{"compound": "LaAg3Ga", "space_group": "No. 8", "method": "DFT-PBEsol", "wavenumber of the lowest-lying optical phonon at the Brillouin zone centre (negative if imaginary) [cm^-1]": 39.12, "EPC constant λ": 0.663, "electronic mean free path at T = 300 K [nm]": 3.860}
{"compound": "NiCu4", "space_group": "No. 87", "method": "hybrid DFT (HSE06)", "near-Fermi-level density of states (DOS, window half-width ≈ 0.2 eV) [states/eV per atom]": 0.286}
{"compound": "LuScO2S", "space_group": "No. 99", "system": "fixed LaScO2S cell", "method": "DFT-PBEsol", "remark": "without LO-TO splitting", "top zone-centre optical mode [cm^-1]": 499}
{"compound": "RbCdSbBr3Cl3", "space_group": "No. 1", "method": "DFT-PBEsol", "calculated band gap Eg [eV]": 3.12}
{"compound": "Sr3Hf2TiPt6", "space_group": "No. 65", "method": "PET-OMat-S (machine-learned potential)", "average volume per atom [Å^3/atom]": 21.3}
{"compound": "Cs4TeSeS4", "space_group": "No. 8", "method": "r2SCAN+D3(BJ)-ATM", "static dielectric constant κ": 7.7}
{"compound": "Hf4CO", "space_group": "No. 10", "method": "HSEsol", "near-Fermi-level density of states (DOS, window half-width ≈ 0.2 eV) [states/eV per atom]": 0.553}
{"compound": "Ba2N2Br", "space_group": "No. 15", "method": "hybrid DFT (HSE06)", "bulk modulus B [GPa]": 36}
{"compound": "zinc-blende MgS", "method": "PET-OMat-S+D3(BJ) (machine-learned potential)", "average volume per atom [Å^3/atom]": 22.2, "measured": "MgS (Fm-3m): volume = 17.61 Å³/atom (diffraction)"}
{"compound": "Ti4PdHg", "space_group": "No. 123", "method": "hybrid DFT (HSE06)", "remark": "without LO-TO splitting", "top zone-centre optical mode [cm^-1]": 316}
{"compound": "Mg3Zn2S2SeTe2", "space_group": "No. 8", "method": "PBEsol+D3(BJ)", "calculated band gap Eg [eV]": 1.44}
{"compound": "Ni4ZnSb", "space_group": "No. 12", "method": "MACE-MPA-0 (machine-learned potential)", "bulk modulus B [GPa]": 148}
{"compound": "Zr2Pt3Al", "space_group": "No. 166", "method": "MACE-MPA-0 (machine-learned potential)", "remark": "without LO-TO splitting", "top zone-centre optical mode [cm^-1]": 327}
{"compound": "MgPo", "space_group": "No. 216", "method": "PBEsol+SOC", "formation energy from the elements [eV per atom]": -0.45}
{"compound": "Bi3SbIn4O12", "space_group": "No. 6", "method": "DFT-PBEsol", "bulk modulus B [GPa]": 140}
{"compound": "FrAlO2", "space_group": "Fd-3m", "method": "DFT (r2SCAN)", "CBM effective mass [m0]": 0.28}
{"compound": "Pd5Al7", "space_group": "No. 107", "method": "DFT (r2SCAN)", "remark": "without LO-TO splitting", "top zone-centre optical mode [cm^-1]": 361}
{"compound": "Zr3CoNi2Al3", "space_group": "No. 189", "method": "BEEF-vdW", "near-Fermi-level density of states (DOS, window half-width ≈ 0.2 eV) [states/eV per atom]": 0.747}
{"compound": "TiSiO4", "space_group": "No. 216", "method": "WC", "remark": "doubtful", "hole conductivity effective mass (directional harmonic mean) [m0]": 1.648}
{"compound": "Cd2MgZnS2Se2", "space_group": "No. 6", "method": "DFT-PBEsol", "CBM effective mass [m0]": 0.13}
{"compound": "Cu2Al2S3Te", "space_group": "No. 5", "method": "DFT-PBEsol", "hole conductivity effective mass (directional harmonic mean) [m0]": 0.418, "G_VRH [GPa]": 32.48, "aggregate Young's modulus Y (VRH) [GPa]": 85.79, "Voigt-Reuss-Hill Poisson ratio ν_VRH": 0.321, "speed of sound (longitudinal, polycrystalline) [km s⁻¹]": 5.407}
{"compound": "KNaTeCl6", "space_group": "P312", "method": "r2SCAN+D3(BJ)-ATM", "remark": "doubtful", "hole conductivity effective mass (directional harmonic mean) [m0]": 2.740}
{"compound": "In2SnPb", "space_group": "I-4m2", "system": "+1% uniaxial strain along [010]", "method": "DFT (LDA)", "near-Fermi-level density of states (DOS, window half-width ≈ 0.2 eV) [states/eV per atom]": 0.512, "strain energy [meV/atom]": 0.172, "longitudinal stress in uniaxial tension (+) or compression (−) [GPa]": 0.168}
{"compound": "TaW2Mo", "space_group": "No. 6", "method": "EAM (force field)", "G_VRH [GPa]": 122.1, "aggregate Young's modulus Y (VRH) [GPa]": 317.5, "Voigt-Reuss-Hill Poisson ratio ν_VRH": 0.300, "speed of sound (longitudinal, polycrystalline) [km s⁻¹]": 5.099, "aggregate shear-wave velocity VS [km s⁻¹]": 2.726, "ΘD (elastic) [K]": 357.7}
{"compound": "BaCoNiAs2", "space_group": "I-4m2", "method": "DFT-PBEsol", "magnetic moment [Bohr magnetons per atom]": 0.17}
{"compound": "Y2Ir2In", "space_group": "Immm", "system": "-1.5% biaxial strain in the (100) plane", "method": "DFT-PBEsol", "wavenumber of the lowest-lying optical phonon at the Brillouin zone centre (negative if imaginary) [cm^-1]": 78.09}
{"compound": "Ba2SnF8", "space_group": "No. 12", "method": "DFT (r2SCAN)", "remark": "doubtful", "hole conductivity effective mass (directional harmonic mean) [m0]": 2.801}
{"compound": "Ge2Si5C", "space_group": "Pmm2", "method": "DFT-PBEsol", "formation energy from the elements [eV per atom]": 0.18}
{"compound": "Gd3KNa2S6", "space_group": "No. 12", "method": "hybrid DFT (HSE06)", "bulk modulus B [GPa]": 45}
{"compound": "SOCl2", "space_group": "P21/m", "method": "MACE-MPA-0+D3(BJ) (machine-learned potential)", "remark": "doubtful: it relaxed to a cell whose proportions differ from the given one's by over 8%", "average volume per atom [Å^3/atom]": 24.5}
{"compound": "Ca4NAsTe", "space_group": "No. 63", "method": "DFT (r2SCAN)", "static dielectric constant κ": 26.7}
{"compound": "ScBi2AsSe4Te2", "space_group": "No. 8", "method": "r2SCAN+D3(BJ)", "formation energy from the elements [eV per atom]": -0.60}